Computed values

Experimentally, Cd0.6Mg0.4Te (alloy, F-43m) has a band gap of 2.35 eV (film, 5 K).
Task: estimate the PBEsol result for magnesium cadmium telluride (Mg₂Cd₃Te₅) [Cm, No. 8].
Answer: calculated widest DOS gap near the Fermi level EF 1.277 eV and calculated E_gap (HOMO-LUMO) 1.277 eV

Task: estimate the HSE06 result for As_Se in Pb₄SSe₂Te [Cmmm, No. 65] (1 of 8 replaced).
Answer: calculated widest DOS gap near the Fermi level EF 0.568 eV and calculated E_gap (HOMO-LUMO) 0.000 eV

Task: estimate the HSE06 result for V_F⁰ in cesium strontium trifluoride [R-3c, No. 167] (calculated in a cell of 30 atoms) (remark: doubtful: a hybrid seldom loses a moment, so this one has probably kept a false state from its start).
Answer: calculated widest DOS gap near the Fermi level EF 6.722 eV, calculated E_gap (HOMO-LUMO) 0.000 eV, total spin magnetic moment of the cell 0.000 μ_B and maximum local spin moment 0.000 μ_B

Task: estimate the PBEsol result for magnesium molybdenum nitride (Mg₃MoN₄) [C2/m, No. 12].
Answer: calculated widest DOS gap near the Fermi level EF 1.593 eV and calculated E_gap (HOMO-LUMO) 1.593 eV

Task: estimate the HISS result for Se_Cl in cesium sodium iridium chloride (Cs₂NaIrCl₆) [P-3m1, No. 164] (1 of 18 replaced) (remark: doubtful).
Answer: calculated widest DOS gap near the Fermi level EF 1.966 eV

Task: estimate the HSE06 result for V_Ge⁰ (next to 4 Pt) in titanium platinum nickel germanide (Ti₃Pt₂NiGe₃) [P3m1, No. 156] (calculated in a cell of 36 atoms).
Answer: calculated widest DOS gap near the Fermi level EF 0.203 eV and calculated E_gap (HOMO-LUMO) 0.000 eV

Task: estimate the HISS result for normal spinel magnesium aluminum oxide.
Answer: calculated widest DOS gap near the Fermi level EF 8.365 eV and calculated E_gap (HOMO-LUMO) 8.365 eV

Q: What does HSE06 give for V_N⁰ (site 4 of 4) in strontium magnesium tin nitride (SrMg₃SnN₄) [Cm, No. 8] (calculated in a cell of 27 atoms)?
A: The calculated widest DOS gap near the Fermi level EF is 1.471 eV, the calculated E_gap (HOMO-LUMO) is 0.581 eV, the total spin magnetic moment of the cell is 1 μ_B and the maximum local spin moment is 0.064 μ_B.